Calculated properties

At the DFT (PBEsol) level, Pt5Mg (P4/mmm) shows a lowest zone-center optical phonon frequency (negative if imaginary) of 49.16 cm^-1.
According to MACE-MPA-0 (machine-learned potential), V₂GaC (vanadium gallium carbide) (R3m) has a volume per atom of 12.0 A^3/atom.
At the DD-PBE0 level, Cs2SrSn2Se2S2 (C2/m) shows a theoretical direct band gap of 2.055 eV.
According to DFT (PBEsol), GeSiC₂ (P4̄m2) (ε_biax = +2.4% in the (001) plane) has a strain energy per atom of 14.84 meV atom⁻¹ and an average in-plane stress (tensile positive) of 8.738 GPa.
According to hybrid DFT (HSE06), B7NP6 (I-4m2) has a theoretical direct band gap of 1.265 eV.
At the HSE06+D3(BJ) level, VF₅ (vanadium fluoride) (Cc) (P = 1.5 GPa) shows a theoretical energy gap of 5.43 eV.
At the rVV10 level, HfZrSe₂Te₂ (P3̄m1) (ε_biax = +1% in the (0001) plane) (remark: without LO-TO splitting) shows a highest-frequency Γ mode without LO–TO splitting of 212 cm^-1.
According to MACE-MPA-0+D3(BJ) (machine-learned potential), epsilon-InSe (+0.5% strain applied along the [112̄0] axis) has a lowest zone-center optical phonon frequency (negative if imaginary) of 16.89 cm^-1.
According to DD-RSH-CAM, YLaO₃ (yttrium lanthanum oxide) (R32) has a theoretical energy gap of 6.61 eV.
According to r2SCAN+D3(BJ), CsRb₂KF₄ (cesium rubidium potassium fluoride) (Imm2) has a volume per atom of 22.9 A^3/atom.
According to DFT (PBEsol), Heusler MgPd₂In has a lowest zone-center optical phonon frequency (negative if imaginary) of 109.0 cm^-1.
According to DFT (r2SCAN), ZnSnSb₂ (zinc tin antimonide) (Cm) has a density of states N(E) averaged over approximately EF ± 0.4 eV of 0.118 states/eV per atom.
According to AM05, MgPb₂S₃ (magnesium lead sulfide) (Immm) has a theoretical direct band gap of 1.381 eV.
At the PET-OMAD-S (machine-learned potential) level, CaSnC4N4S4 (C2) (on the lattice of CaPbC4N4S4) shows a lowest zone-center optical phonon frequency (negative if imaginary) of 32.20 cm^-1.
According to r2SCAN+D3(BJ)-ATM+SOC, intermetallic Mg₃Cu₄Al (P4/mmm) has a volume per atom of 14.3 A^3/atom.
According to PET-OMat-S (machine-learned potential), intermetallic Ti₂AgAl₃ (P3m1) has an elastic stiffness constant C44 of 29.44 GPa, a VRH Poisson's ratio of 0.344, a longitudinal wave velocity of the polycrystalline aggregate of 5.382 km s⁻¹, a S-wave velocity of the polycrystalline material of 2.627 km s⁻¹ and a Debye temperature from elastic constants of 341.8 K.
At the r2SCAN+D4 level, Ba3MgO4 (R-3c) (remark: doubtful) shows a direction-averaged hole mass mh (harmonic mean) of 1.242 m0.
At the DFT (LDA) level, Li₂CaZnSb₂ (lithium calcium zinc antimonide) (P4̄m2) (remark: doubtful: it includes the strain energy of another functional's geometry) shows an enthalpy of formation of -0.53 eV per atom.
According to hybrid DFT (HSE06), tetragonal perovskite SrSnO₃ has a theoretical energy gap of 3.49 eV. When SrSnO3 (orthorhombic, Pnma) is measured, the optical gap is 3.88 eV (powder, UV-Vis reflectance).
According to r2SCAN+D3(BJ), GaPO₄ (Cmcm) (at the lattice parameters of GaVO₄) has a theoretical energy gap of 3.19 eV. In experiments on unstrained GaPO4 (P3121), the band gap is 7.1 eV.
According to DFT (PBEsol), ScAsSe₃ (P2₁/m) has a theoretical direct band gap of 0.845 eV.
At the DFT (PBEsol) level, CdZn3Se3Te (R3m) shows an enthalpy of formation of -0.55 eV per atom.
According to MS-PBEl, L12 TiPt3 (Pm-3m) has a mean Fermi speed of 2.937 10⁵ m/s.
According to DFT (r2SCAN), Hf₂PbC (hafnium lead carbide) (P6₃/mmc) has a lowest zone-center optical phonon frequency (negative if imaginary) of 44.74 cm^-1.